Calculated properties

1. SnTiSr2O6 [P4/mmm]: PBEsol mean atomic volume 12.6 A^3/atom
2. Cr3Si-type Nb3Si, at 4 GPa: r2SCAN mean atomic volume 16.2 A^3/atom; vs experiment: Nb3Si (Pm-3m) at ambient pressure: volume 18.79 Å³/atom (diffraction)
3. Ag2Cu2Al [I4mm], -0.8% biaxial strain in the (001) plane: PBEsol mean atomic volume 14.1 A^3/atom
4. Ti2SrBaO6 [P4mm], +2% biaxial strain in the (110) plane: PBEsol mean atomic volume 12.6 A^3/atom
5. 1T-NbSe2 [P-3m1], -1% biaxial strain in the (0001) plane: PBE+D3(BJ) mean atomic volume 20.4 A^3/atom; vs experiment: unstrained NbSe2 (P-6m2): volume 22.24 Å³/atom (diffraction)
6. Sn3GeO8 [Pmmm], -1% biaxial strain in the (001) plane: PET-OMat-S (machine-learned potential) mean atomic volume 11.7 A^3/atom
7. BiTl2Na [Fm-3m]: PBE mean atomic volume 30.9 A^3/atom
8. high cristobalite (SiO2): PBEsol+D3(BJ) mean atomic volume 17.3 A^3/atom; vs experiment: volume 15.04 Å³/atom (diffraction)
9. NbSiCSn [P3m1]: MACE-MPA-0 (machine-learned potential) mean atomic volume 17.1 A^3/atom
10. NiCoFe2 [P2/m], -2% uniaxial strain along [010]: EAM (force field) mean atomic volume 11.4 A^3/atom
11. TiV2AgF11 [C2/m]: PBE+U mean atomic volume 13.9 A^3/atom
12. CrMo5Ti2N8 [P3m1], +3% biaxial strain in the (0001) plane: PBE mean atomic volume 10.2 A^3/atom